DFT results

formula; space group; system; functional; remark; atomic volume [Å³ per atom]; lab value
BiSc4SeTe2; #139; -; MACE-MPA-0 (machine-learned potential); -; 24.7; -
quaternary Heusler CoCrFeGe; -; (001) in-plane biaxial strain of +1.6%; MACE-MPA-0 (machine-learned potential); -; 11.8; -
Au2LaPt; #15; -; DFT-PBEsol; -; 20.9; -
Si5Ge3C2; Cm; at 9 GPa; GFN1-xTB (tight binding); -; 16.6; -
N6Zn; #5; (010) in-plane biaxial strain of +2.4%; DFT (r2SCAN); -; 14.3; -
Ag2AlTi3; #123; -; DFT-PBEsol; -; 16.1; -
S; P42/mnm; -; r2SCAN+D3(BJ); doubtful: the k-mesh, or the interpolation on it, may be too coarse; 23.0; S (Fddd): volume 25.76 Å³/atom (298 K, diffraction)
Sb4SiTe7; #164; (0001) in-plane biaxial strain of +2.4%; r2SCAN+rVV10; -; 32.1; -
In2Pu; #65; -; PET-OMat-S (machine-learned potential); not the ground state; 25.6; -
As2In4NSb; #115; -; MACE-MPA-0 (machine-learned potential); -; 26.8; -
CoPt7; #225; (001) in-plane biaxial strain of +1%; DFT (LDA); -; 14.4; -
Pb4Nb2O9; P63/m; -; DFT (r2SCAN); -; 16.2; -
chromium aluminum carbide MAX phase; #194; -; DFT (r2SCAN); -; 10.9; -
O5Sc2Sr2; #55; under 6 GPa; rigid-ion Morse (force field); -; 13.6; -
GaLi2Rh; #216; (001) in-plane biaxial strain of -2.4%; rev-vdW-DF2; -; 13.2; unstrained GaLi2Rh (F-43m): volume 13.72 Å³/atom (diffraction)
Ge2NiSi2V3; #25; -; MACE-MPA-0 (machine-learned potential); -; 13.5; -